Computed values

| Compound | Space group | Case | Theory | Remark | Result | experiment |
|---|---|---|---|---|---|---|
| triclinic MnGa₂TeSe₃ | P1, #1 | at a temperature of 600 K | r2SCAN+rVV10 | - | lattice thermal conductivity κ_L 2.5 W/m-K; monoisotopic lattice thermal conductivity 2.5 W/m-K; lattice thermal conductivity at a crystallite size of 100 nm 1.7 W/m-K; thermal diffusivity of the lattice 1.6 mm²/s; C_V per unit volume 1.56 MJ/(m³ K); heat-capacity-weighted anharmonic linewidth (% of frequency) 2.3 | - |
| BaTeO4 | P21/c | at 300 K | DFT-r2SCAN | - | lattice thermal conductivity κ_L 2.1 W/m-K; monoisotopic lattice thermal conductivity 2.1 W/m-K; lattice thermal conductivity at a crystallite size of 100 nm 1.7 W/m-K; thermal diffusivity of the lattice 1.1 mm²/s; C_V per unit volume 1.87 MJ/(m³ K); heat-capacity-weighted anharmonic linewidth (% of frequency) 1.8 | - |
| delafossite SmCuO₂ | - | at a temperature of 300 K | DFT-r2SCAN | - | a-axis phonon thermal conductivity κ_ph 12 W/m-K; lattice thermal conductivity along [010] 12 W/m-K; c-axis lattice thermal conductivity 11 W/m-K | - |
| cubic Y₂Mn₂O₇ | Fd3̄m, #227 | at a temperature of 300 K | r2SCAN+U | - | lattice thermal conductivity κ_L 6.3 W/m-K; monoisotopic lattice thermal conductivity 6.3 W/m-K; lattice thermal conductivity at a crystallite size of 100 nm 3.9 W/m-K; thermal diffusivity of the lattice 2.3 mm²/s; C_V per unit volume 2.79 MJ/(m³ K); heat-capacity-weighted anharmonic linewidth (% of frequency) 2.4 | - |
| SrCaGa2N2 | P4mm | at 300 K | DFT-r2SCAN | metallic, and in good metals electrons carry most of the heat; the lattice part leaves out scattering by electrons, so may be too high | lattice thermal conductivity κ_L 2.6 W/m-K; monoisotopic lattice thermal conductivity 2.6 W/m-K; lattice thermal conductivity at a crystallite size of 100 nm 2.1 W/m-K; thermal diffusivity of the lattice 1.2 mm²/s; C_V per unit volume 2.08 MJ/(m³ K); heat-capacity-weighted anharmonic linewidth (% of frequency) 2.7 | - |
| tetragonal aluminum monophosphide (AlP) | P4₂/mnm, #136 | at a temperature of 300 K | DFT-r2SCAN | - | a-axis phonon thermal conductivity κ_ph 46 W/m-K; lattice thermal conductivity along [010] 46 W/m-K; c-axis lattice thermal conductivity 69 W/m-K | AlP (F-43m): thermal conductivity 0.9 W/(cm K) (300 K); AlP (cubic, F-43m): thermal conductivity 92 W/(m K) |
| monoclinic LaGaSe₂ | Pm, #6 | at a temperature of 600 K | r2SCAN+rVV10 | - | a-axis phonon thermal conductivity κ_ph 1.7 W/m-K; lattice thermal conductivity along [010] 1.7 W/m-K; c-axis lattice thermal conductivity 1.9 W/m-K | - |
| trigonal Sr₃Mg₂Cu₂P₄ | P3̄m1, #164 | at a temperature of 300 K | DFT-r2SCAN | - | a-axis phonon thermal conductivity κ_ph 4.7 W/m-K; lattice thermal conductivity along [010] 4.7 W/m-K; c-axis lattice thermal conductivity 3.2 W/m-K | - |
| orthorhombic Sr₃CaO₄ | Cmmm, #65 | at a temperature of 300 K | DFT-r2SCAN | - | lattice thermal conductivity κ_L 6.9 W/m-K; monoisotopic lattice thermal conductivity 6.9 W/m-K; lattice thermal conductivity at a crystallite size of 100 nm 4.1 W/m-K; thermal diffusivity of the lattice 3.1 mm²/s; C_V per unit volume 2.25 MJ/(m³ K); heat-capacity-weighted anharmonic linewidth (% of frequency) 3.1 | - |
| monoclinic Ag₂Al₂Te₃Se | C2, #5 | at a temperature of 300 K | r2SCAN+rVV10 | - | a-axis phonon thermal conductivity κ_ph 1.1 W/m-K; lattice thermal conductivity along [010] 1.1 W/m-K; c-axis lattice thermal conductivity 1.2 W/m-K | - |
| triclinic BGGS (BaGa₂GeS₆) | P1, #1 | at a temperature of 300 K | DFT-r2SCAN | - | lattice thermal conductivity κ_L 0.94 W/m-K; monoisotopic lattice thermal conductivity 0.96 W/m-K; lattice thermal conductivity at a crystallite size of 100 nm 0.77 W/m-K; thermal diffusivity of the lattice 0.60 mm²/s; C_V per unit volume 1.57 MJ/(m³ K); heat-capacity-weighted anharmonic linewidth (% of frequency) 2.5 | BaGa2GeS6 (R3): thermal conductivity 1.1 W/(m K) (along c, 298 K) |
| La2Be2O5 | C2/c | at 600 K | DFT-r2SCAN | - | lattice thermal conductivity κ_L 1.9 W/m-K; monoisotopic lattice thermal conductivity 1.9 W/m-K; lattice thermal conductivity at a crystallite size of 100 nm 1.8 W/m-K; thermal diffusivity of the lattice 0.57 mm²/s; C_V per unit volume 3.28 MJ/(m³ K); heat-capacity-weighted anharmonic linewidth (% of frequency) 7.5 | - |
| tetragonal Mg₂CdZn₂Te₅ | I4̄m2, #119 | at a temperature of 300 K | r2SCAN+rVV10 | - | a-axis phonon thermal conductivity κ_ph 6.5 W/m-K; lattice thermal conductivity along [010] 6.5 W/m-K; c-axis lattice thermal conductivity 3.8 W/m-K | - |
| triclinic BaY₂Si₂O₇F₂ | P1̄, #2 | at a temperature of 600 K | DFT-r2SCAN | - | a-axis phonon thermal conductivity κ_ph 1.7 W/m-K; lattice thermal conductivity along [010] 2.0 W/m-K; c-axis lattice thermal conductivity 1.9 W/m-K | - |
| La2AgGaS5 | Cmc21 | at 300 K | DFT-r2SCAN | - | a-axis phonon thermal conductivity κ_ph 1.4 W/m-K; lattice thermal conductivity along [010] 0.73 W/m-K; c-axis lattice thermal conductivity 0.80 W/m-K | - |
| cubic TiRhAs | F4̄3m, #216 | at a temperature of 600 K | DFT-r2SCAN | - | lattice thermal conductivity κ_L 15 W/m-K; monoisotopic lattice thermal conductivity 15 W/m-K; lattice thermal conductivity at a crystallite size of 100 nm 9.4 W/m-K; thermal diffusivity of the lattice 6.1 mm²/s; C_V per unit volume 2.42 MJ/(m³ K); heat-capacity-weighted anharmonic linewidth (% of frequency) 0.62 | - |